PBE gives NiSb2 (nickel diantimonide) (Pnnm) a cell volume per atom of 22 Å3/atom. Measurements on NiSb2 (Pnnm) find a volume of 20.95 Å³/atom (diffraction).

PBE predicts that Cs3BiBr6 (cesium hexabromobismuthate(III)) (P21/c) has a cell volume per atom of 47 Å3/atom.

r2SCAN gives CsAlTiO4 (cesium aluminum titanium oxide) (Imm2) a cell volume per atom of 18 Å3/atom.

r2SCAN+rVV10 gives AgBBa2Se4 (C222) a cell volume per atom of 25 Å3/atom.

r2SCAN+U gives Li3Fe2V3O8 (lithium iron vanadium oxide) (P-1) a cell volume per atom of 9 Å3/atom.

r2SCAN predicts that Fe3NiP4 (iron nickel phosphide) (Pm) has a cell volume per atom of 12 Å3/atom.

PBE gives LaCoSi (lanthanum cobalt silicide) (P4/nmm) a cell volume per atom of 20 Å3/atom.

PBE predicts that Fe5Co2Ge (Fmmm) has a cell volume per atom of 12 Å3/atom.